Calculated properties

Compound & Symmetry & System & Functional & Remark & Result & lab value \\
\hline
cesium peroxide & Immm & under uniaxial strain of +3% in the [001] direction, other dimensions fixed & WC & - & hole mass (harmonic mean over directions) 1.589 m_e & - \\
Al3P2As & Imm2 & [001] axis strained uniaxially by -1% & GW (G₀W₀@PBE) & - & calculated smallest direct gap 2.316 eV & - \\
Pb2SnGe & P-4m2 & - & LDA & - & elastic Debye temperature 156.4 K & - \\
Ga4TeSeS2 & P3m1 & - & HSE06@PBE & - & calculated band gap 1.05 eV & - \\
ZnAl2P2I2 & C2 & ε_biax = -1% in the (001) plane & PBE & - & calculated smallest direct gap 1.670 eV & - \\
WAs2O7 & P21/c & +1.6% biaxial strain in the (010) plane & LDA & - & mean electron mass 1.05 m_e & - \\
iron tetraboride & Pnnm & at 5 GPa & PBEsol & - & calculated band gap 0.00 eV & FeB4 (Pnnm) at ambient pressure: band gap 0 eV (a metal, no gap) \\
Mg2Ni & Fm-3m & - & LDA (VWN) & doubtful: it includes the strain energy of another functional's geometry & energy relative to the P6222 structure 239.9 meV/atom & - \\
BiSbTe3 & - & isolated sheet, strained +0.5% along both in-plane axes & LDA & - & calculated band gap 0.69 eV & - \\
CuCo4AlSe8 & F-43m & - & MS2 & doubtful: it includes the strain energy of another functional's geometry & energy of formation -0.57 eV/atom & - \\
Cd2SSe & Cm & ε_biax = +0.5% in the (100) plane & PBE0 & - & calculated smallest direct gap 2.338 eV & - \\
In3GaSb4 & P-43m & - & PBEsol & - & energy of formation -0.07 eV/atom & - \\
ferroelectric orthorhombic hafnium oxide & - & ε_biax = +2% in the (001) plane & PET-MAD-S 1.6 (machine-learned potential) & - & energy relative to the unstrained cell 12.32 meV/atom; mean in-plane stress, positive in tension 8.349 GPa & - \\
SnGe & P3m1 & +2% (0001) biaxial strain, out-of-plane dimension fixed & GFN1-xTB (tight binding) & - & energy relative to the unstrained cell 8.857 meV/atom; mean in-plane stress, positive in tension 2.330 GPa & - \\
MgAl2PbO6 & P4/mmm & at 1.5 GPa & LAK & - & calculated band gap 0.00 eV & - \\
Pb3CdSe4 & C2/m & +3% (100) biaxial strain, out-of-plane dimension fixed & PBEsol & doubtful & hole mass (harmonic mean over directions) 0.242 m_e & - \\
Hf2Se3Te & - & isolated sheet, strained +2.4% along both in-plane axes & PBEsol & - & electron affinity 4.93 eV & - \\
La2ScTiO6 & Fm-3m & - & MACE-MPA-0 (machine-learned potential) & - & bulk modulus 179 GPa & - \\
CoNiSnO4 & Imma & - & r²SCAN & - & net moment 0.14 μB/atom & - \\
La4LuSc3O12 & P-1 & - & mBJ & - & calculated band gap 4.18 eV & - \\
silver arsenide & P63cm & ε_biax = +1.5% in the (0001) plane & PBEsol & - & calculated band gap 0.00 eV & - \\
titanium aluminide & P-6m2 & ε_biax = +2% in the (0001) plane & MEAM (force field) & - & lowest optical phonon at the zone centre (negative if imaginary) 238.2 cm⁻¹ & - \\
Pb5CdTe6 & C2/m & [100] axis strained uniaxially by +1% & GFN1-xTB (tight binding) & - & energy relative to the unstrained cell 0.471 meV/atom; uniaxial stress, positive in tension 0.438 GPa & - \\
copper indium telluride & I-42d & - & LDA & - & energy of formation -0.23 eV/atom & formation enthalpy -107.1 kJ/mol, or -0.2775 eV/atom \\
VReS4 & - & isolated sheet, strained +1% along both in-plane axes & r²SCAN & - & mean distance to the nearest neighbour 2.354 Å; height between the outermost atoms 3.014 Å; shortest distance from V to its first shell of neighbours 2.346 Å; longest distance from V to its first shell of neighbours 2.355 Å & - \\
Cu2CoAl & P-3m1 & - & PBE & - & net moment 0.00 μB/atom & - \\
PbTiO3 & R3m & -2% uniaxial strain along [0001] & PBEsol & - & volume 12.2 Å³/atom & unstrained PbTiO3 (P4mm): volume 12.68 Å³/atom (298 K, diffraction) \\
Y2PN & P4/mmm & - & PW91 & - & volume 18.9 Å³/atom & - \\
Nb2S3Se & P3m1 & ε_biax = -1% in the (0001) plane & GFN1-xTB (tight binding) & - & density of states within about 0.2 eV of the Fermi level 1.454 states/eV per atom; energy relative to the unstrained cell 0.953 meV/atom; mean in-plane stress, positive in tension -1.189 GPa & - \\
SrSnO3 & Pm-3m & at 20 GPa & LDA & without LO-TO splitting & top optical phonon 876 cm-1 & - \\
Mg2SnSiO6 & Cm & - & GW (G₀W₀@PBE) & - & calculated band gap 4.53 eV & - \\
nickel oxide & R-3m & ε_biax = -1.2% in the (11-20) plane & WC & - & net moment 0.00 μB/atom & - \\